Volume, by material and method

Mg3(SO4)2(OH)2 (P43212): calculated: DFT (r2SCAN) 10.56 Å³/atom | lab: 10.53 Å³/atom (293 K, diffraction)
C3H10N2O5 (Pna21): calculated: r²SCAN+rVV10 7.83 Å³/atom | lab: 8.29 Å³/atom (295 K, diffraction)
Ba3AlS4Br (Pnma): calculated: r²SCAN+rVV10 27.97 Å³/atom | lab: 27.84 Å³/atom (296 K, diffraction)
C6H6CuIN2O (P21/c): calculated: r²SCAN+rVV10 11.31 Å³/atom | lab: 12.84 Å³/atom (173 K, diffraction)
orthorhombic TlF (Pbcm): calculated: HSEsol 21.53 Å³/atom; DFT (r2SCAN) 21.89 Å³/atom; rev-vdW-DF2 21.95 Å³/atom; optB86b-vdW 21.49 Å³/atom | lab: 21.68 Å³/atom (diffraction)
C2H6CsNO4S2 (P21/c): calculated: r²SCAN+rVV10 12.58 Å³/atom | lab: 13.01 Å³/atom (diffraction)
C2H8AgAsF6N2 (Pnma): calculated: r²SCAN+rVV10 10.17 Å³/atom | lab: 10.87 Å³/atom (293 K, diffraction)
Rb2AgVSe4 (Fddd): calculated: SevenNet-0 (machine-learned potential) 32.8 Å³/atom; DFT (PBEsol) 29.81 Å³/atom; DFT (PBE) 32.76 Å³/atom; DFT (r2SCAN) 31.46 Å³/atom; r²SCAN+rVV10 30.12 Å³/atom | lab: 30.71 Å³/atom (diffraction)
Li2Ce2Ge3 (Cmcm): calculated: DFT (r2SCAN) 20.99 Å³/atom | lab: 20.88 Å³/atom (200 K, diffraction)
TbBi (Fm-3m): calculated: r²SCAN+rVV10 31.21 Å³/atom | lab: 30.96 Å³/atom (diffraction)
tetragonal WSi2 (I4/mmm): calculated: r²SCANh 13.32 Å³/atom; DFT (PBEsol) 13.38 Å³/atom; DFT-LDA 13.14 Å³/atom; rev-vdW-DF2 13.66 Å³/atom; optB86b-vdW 13.6 Å³/atom; PET-OMATPES (a learned potential that was trained on r²SCAN), at its own relaxed structure and not DFT's 13.44 Å³/atom; DFT (PBE) 13.67 Å³/atom; hybrid DFT (HSE06) 13.31 Å³/atom | lab: 13.48 Å³/atom (diffraction)
Ba3Te2O9 (P63/mmc): calculated: DFT (r2SCAN) 15.35 Å³/atom; r²SCAN+rVV10 15.05 Å³/atom | lab: 15.19 Å³/atom (diffraction)